Simulation summary

CsRbAuTl₂In₄ (I4mm) / r²SCAN+rVV10 / magnetic moment 0.00 μB per atom
Bi3Ni2CoO8 (Pmc21) / r²SCAN+U / magnetic moment 0.00 μB per atom
PdPtSe₂ (P4₂/mmc) / DFT-r2SCAN / shear modulus 20 GPa / Young's modulus 55 GPa
monoclinic HfO₂ (P2₁/c) / DFT-r2SCAN / volume 11.5 Å³ per atom; vs experiment: volume 11.53 Å³/atom (diffraction)
Ca₁₀CoCr₉O₄₀ (I4̄m2) / r²SCAN+U / shear modulus 30 GPa / Young's modulus 80 GPa
IrB₆O₁₂ (R3̄), start: r²SCAN / G0W0@r²SCAN / band gap by G0W0 from r2SCAN 2.64 eV / least direct gap within one spin by G0W0 from r2SCAN 2.64 eV / splitting of the conduction edge between the spins by G0W0 from r2SCAN 0.00 eV / splitting of the valence edge between the spins by G0W0 from r2SCAN 0.00 eV
La₂Co (I4/mcm) / DFT-r2SCAN / volume 28.0 Å³ per atom
TlHf₂AsSe₂ (P3̄m1) / r²SCAN+rVV10 / density 9.19 g/cm³ / cohesive energy 5.16 eV/atom / states at Fermi level 0.47 per eV per atom
Hf₅As₄ (C2/m) / DFT-r2SCAN / theoretical band gap 0.00 eV
NaSr4GeSe4 (P-4), no spin / DFT-r2SCAN / formation energy -1.89 eV per atom
CdInPSe (R3m) / r²SCAN+rVV10 / shear modulus 24 GPa / Young's modulus 63 GPa
Ti₃N(101̄2) slab (P6₃/mmc) / DFT-r2SCAN / work function 3.77 eV